Q: What does vdW-DF give for PbO (plumbous oxide) in P6$_3$mc?
A: The volume is 24 Å³ per atom.
In the lab, PbO (P4/nmm) shows a volume of 19.88 Å³/atom (300 K, diffraction).

Q: What does HSE03 give for LaPtAs in I4$_1$md (remark: without LO-TO splitting)?
A: The highest zone-center phonon is 233 cm⁻¹.

Q: What does PET-OMat-S (machine-learned potential) give for Fe$_2$Rh in Fd$\bar{3}$m (remark: without LO-TO splitting)?
A: The highest zone-center phonon is 370 cm⁻¹.

Task: estimate the MACE-MPA-0 (machine-learned potential) result for Ru$_7$Co in Fm$\bar{3}$m.
Answer: formation energy 0.2 eV per atom

Q: What does MACE-MPA-0 (machine-learned potential) give for VTi$_2$W$_3$ in P4/mmm?
A: The lowest optical phonon at the zone centre (negative if imaginary) is 62.56 cm⁻¹.

Task: estimate the r2SCAN result for SrAlGaSe4 in Ama2, No. 40 (on the lattice of BaAlGaSe4) (remark: without LO-TO splitting).
Answer: highest zone-center phonon 386 cm⁻¹

Q: What does r2SCAN give for CsLuO$_2$ in P6$_3$/mmc?
A: The density is 7.936 g/cm³, the mean distance to the nearest neighbour is 2.480 Å, the lattice constant a is 3.472 Å, the lattice constant c is 13.62 Å and the mean distance from the Cs site to its 6 nearest neighbours is 3.050 Å.
When CsLuO2 (phase not stated) is measured, the density is 7.8 g/cm³.

Q: What does PBEsol give for BaCaIr$_2$Ge$_6$ in Amm2?
A: The elastic Debye temperature is 282.8 K.